Computed values

Within MACE-MPA-0 (machine-learned potential), tetragonal PdFe2Ru [P4/mmm, No. 123] (remark: not the ground state) is found to have a Voigt–Reuss–Hill shear modulus of 44.64 GPa, a polycrystalline Young's modulus (Hill) of 123.0 GPa, a second-order elastic constant C11 of 185.4 GPa, a second-order elastic constant C12 of 169.3 GPa, a second-order elastic constant C13 of 159.0 GPa and a second-order elastic constant C33 of 168.1 GPa. Within PET-OMAD-S (machine-learned potential), Zr2Tl3Al3 [P-4m2] is found to have a Voigt–Reuss–Hill shear modulus of 31.52 GPa, a polycrystalline Young's modulus (Hill) of 83.97 GPa, a second-order elastic constant C11 of 117.2 GPa, a second-order elastic constant C12 of 67.07 GPa, a second-order elastic constant C13 of 66.60 GPa and a second-order elastic constant C33 of 115.5 GPa. Within MACE-MPA-0+D3(BJ) (machine-learned potential), monoclinic ordered LiGa0.5Al0.5O2 [Pc, No. 7] is found to have a Voigt–Reuss–Hill shear modulus of 54.20 GPa and a polycrystalline Young's modulus (Hill) of 136.8 GPa. Within PET-OMat-S (machine-learned potential), rhombohedral V3YO6 [R3, No. 146] is found to have a Voigt–Reuss–Hill shear modulus of 53.68 GPa, a polycrystalline Young's modulus (Hill) of 146.0 GPa, a second-order elastic constant C11 of 269.4 GPa, a second-order elastic constant C12 of 168.8 GPa, a second-order elastic constant C13 of 121.3 GPa and a second-order elastic constant C33 of 221.1 GPa. Within PET-OMAD-S (machine-learned potential), orthorhombic AlIn4BAs6 [C222, No. 21] is found to have a Voigt–Reuss–Hill shear modulus of 30.87 GPa and a polycrystalline Young's modulus (Hill) of 79.79 GPa. trigonal Al2BiLaO6 [P-3m1, No. 164] was studied in SevenNet-0 (machine-learned potential), where its Voigt–Reuss–Hill shear modulus equals 27.17 GPa, its polycrystalline Young's modulus (Hill) equals 77.04 GPa, its second-order elastic constant C11 equals 155.8 GPa, its second-order elastic constant C12 equals 151.2 GPa, its second-order elastic constant C13 equals 142.6 GPa and its second-order elastic constant C33 equals 249.0 GPa. Within DFT-PBE, tetragonal BAlP2 [P-4m2, No. 115] is found to have a Voigt–Reuss–Hill shear modulus of 75.72 GPa, a polycrystalline Young's modulus (Hill) of 184.7 GPa, a second-order elastic constant C11 of 216.2 GPa, a second-order elastic constant C12 of 29.17 GPa and a second-order elastic constant C13 of 68.52 GPa. cubic Sc2AgAu [Fm-3m, No. 225] was studied in MACE-MPA-0 (machine-learned potential), where its Voigt–Reuss–Hill shear modulus equals 36.47 GPa, its polycrystalline Young's modulus (Hill) equals 94.70 GPa, its second-order elastic constant C11 equals 112.7 GPa, its second-order elastic constant C12 equals 61.09 GPa, its second-order elastic constant C44 equals 46.00 GPa and its isotropic Poisson ratio (VRH) equals 0.298. Within rigid-ion Morse (force field), tetragonal SnZr2Sr3O9 [P4/mmm, No. 123] is found to have a Voigt–Reuss–Hill shear modulus of 98.62 GPa, a polycrystalline Young's modulus (Hill) of 248.6 GPa, a second-order elastic constant C11 of 367.2 GPa, a second-order elastic constant C12 of 76.14 GPa, a second-order elastic constant C13 of 77.45 GPa and a second-order elastic constant C33 of 358.1 GPa. Within SevenNet-l3i5 (machine-learned potential), rhombohedral NbBiLi2S6 [R-3, No. 148] is found to have a Voigt–Reuss–Hill shear modulus of 12.39 GPa, a polycrystalline Young's modulus (Hill) of 31.24 GPa, a second-order elastic constant C11 of 34.04 GPa, a second-order elastic constant C12 of 10.08 GPa, a second-order elastic constant C13 of 17.88 GPa and a second-order elastic constant C33 of 38.52 GPa. Measurements on Au (Fm-3m) find a shear modulus of 27.6 GPa, a Young's modulus of 78 GPa (293 K), a C11 of 194 GPa (single crystal), a C12 of 161 GPa (single crystal, 298 K) and a C44 of 42 GPa (cubic, single crystal, 296.5 K). Au was studied in EAM (force field), where its Voigt–Reuss–Hill shear modulus equals 27.53 GPa, its polycrystalline Young's modulus (Hill) equals 78.29 GPa, its second-order elastic constant C11 equals 186.5 GPa, its second-order elastic constant C12 equals 157.5 GPa and its second-order elastic constant C44 equals 42.20 GPa. Experimentally, SiC (P63mc) has a shear modulus of 183 GPa (α (mainly 6H), ceramic, pressureless sintered with B, residual graphite, density 3.163 g/cm3, ultrasonic wave speeds), a Young's modulus of 450 GPa (α (6H)), a C11 of 500 GPa (6H, 70 to 300 K), a C12 of 92 GPa (6H, 70 to 300 K) and a C13 of 52 GPa (6-layer polytype, single crystal, 300 K). 6H-SiC [P63mc, No. 186] (initially P63mc) was studied in DFT (LDA), where its Voigt–Reuss–Hill shear modulus equals 191.5 GPa, its polycrystalline Young's modulus (Hill) equals 448.8 GPa, its second-order elastic constant C11 equals 507.9 GPa, its second-order elastic constant C12 equals 118.1 GPa and its second-order elastic constant C13 equals 59.47 GPa. Within MACE-MPA-0 (machine-learned potential), BiSb [R3m] is found to have a Voigt–Reuss–Hill shear modulus of 12.38 GPa, a polycrystalline Young's modulus (Hill) of 33.00 GPa and an energy relative to the P21/m phase of -14.97 meV atom⁻¹. tetragonal InBa2SbO6 [P4/mmm, No. 123] was studied in DFT-PBEsol, where its Voigt–Reuss–Hill shear modulus equals 79.91 GPa, its polycrystalline Young's modulus (Hill) equals 200.4 GPa, its second-order elastic constant C11 equals 273.6 GPa, its second-order elastic constant C12 equals 82.20 GPa, its second-order elastic constant C13 equals 71.87 GPa and its second-order elastic constant C33 equals 227.9 GPa. rhombohedral Co2PF [R-3m, No. 166] was studied in PET-OMAD-S (machine-learned potential), where its Voigt–Reuss–Hill shear modulus equals 35.78 GPa, its polycrystalline Young's modulus (Hill) equals 100.8 GPa, its second-order elastic constant C11 equals 257.9 GPa, its second-order elastic constant C12 equals 124.2 GPa, its second-order elastic constant C13 equals 126.2 GPa and its second-order elastic constant C33 equals 430.8 GPa. Within MACE-MPA-0 (machine-learned potential), cubic GaOsBa2O6 [Fm-3m, No. 225] (remark: not the ground state) is found to have a Voigt–Reuss–Hill shear modulus of 63.57 GPa, a polycrystalline Young's modulus (Hill) of 164.6 GPa, a second-order elastic constant C11 of 190.2 GPa, a second-order elastic constant C12 of 104.8 GPa, a second-order elastic constant C44 of 83.04 GPa and an isotropic Poisson ratio (VRH) of 0.294. tetragonal NbAs [I41md, No. 109] was studied in DFT-r2SCAN, where its Voigt–Reuss–Hill shear modulus equals 86.60 GPa, its polycrystalline Young's modulus (Hill) equals 222.4 GPa, its second-order elastic constant C11 equals 288.6 GPa, its second-order elastic constant C12 equals 140.4 GPa, its second-order elastic constant C13 equals 115.5 GPa and its second-order elastic constant C33 equals 237.2 GPa. Within DFT-PBEsol, cubic Ge7C [P-43m, No. 215] is found to have a Voigt–Reuss–Hill shear modulus of 48.33 GPa, a polycrystalline Young's modulus (Hill) of 119.3 GPa, a second-order elastic constant C11 of 122.1 GPa, a second-order elastic constant C12 of 51.39 GPa and a second-order elastic constant C44 of 59.58 GPa. Within SevenNet-l3i5 (machine-learned potential), CoPd2NiAl4 [I4mm] is found to have a Voigt–Reuss–Hill shear modulus of 31.76 GPa, a polycrystalline Young's modulus (Hill) of 89.00 GPa, a second-order elastic constant C11 of 216.0 GPa, a second-order elastic constant C12 of 91.98 GPa, a second-order elastic constant C13 of 138.7 GPa and a second-order elastic constant C33 of 182.8 GPa. Within GFN1-xTB (tight binding), luzonite-type Ga0.75In0.25N is found to have a Voigt–Reuss–Hill shear modulus of 45.22 GPa, a polycrystalline Young's modulus (Hill) of 116.8 GPa, a second-order elastic constant C11 of 134.7 GPa, a second-order elastic constant C12 of 72.41 GPa, a second-order elastic constant C44 of 58.09 GPa and an isotropic Poisson ratio (VRH) of 0.291. Within Stillinger-Weber (force field), Cd2Zn4S3Te3 [Cm] is found to have a Voigt–Reuss–Hill shear modulus of 30.27 GPa, a polycrystalline Young's modulus (Hill) of 79.47 GPa, an isotropic Poisson ratio (VRH) of 0.313, a longitudinal acoustic velocity (polycrystalline average) of 4.607 km s⁻¹, an aggregate shear-wave velocity V_S of 2.405 km s⁻¹ and a θ_D from the mean sound velocity of 272.1 K. Within MACE-MPA-0 (machine-learned potential), TlCaCl3 [Pm-3m] (on the lattice of CsCaCl3) is found to have a Voigt–Reuss–Hill shear modulus of 10.07 GPa, a polycrystalline Young's modulus (Hill) of 25.92 GPa, a second-order elastic constant C11 of 44.68 GPa, a second-order elastic constant C12 of 8.09 GPa, a second-order elastic constant C44 of 6.59 GPa and an isotropic Poisson ratio (VRH) of 0.287. Within PET-OMAD-S (machine-learned potential), monoclinic ordered Ba0.5Ca0.5Si2 [P2/m, No. 10] is found to have a Voigt–Reuss–Hill shear modulus of 34.07 GPa, a polycrystalline Young's modulus (Hill) of 85.33 GPa, an isotropic Poisson ratio (VRH) of 0.252, a longitudinal acoustic velocity (polycrystalline average) of 5.406 km s⁻¹, an aggregate shear-wave velocity V_S of 3.111 km s⁻¹ and a θ_D from the mean sound velocity of 362.8 K. Within PET-OMAD-S (machine-learned potential), CaBr2 [Pnnm] (on the lattice of CaCl2) is found to have a Voigt–Reuss–Hill shear modulus of 7.49 GPa, a polycrystalline Young's modulus (Hill) of 21.34 GPa, an isotropic Poisson ratio (VRH) of 0.424, a longitudinal acoustic velocity (polycrystalline average) of 3.764 km s⁻¹, an aggregate shear-wave velocity V_S of 1.369 km s⁻¹ and a θ_D from the mean sound velocity of 153.0 K.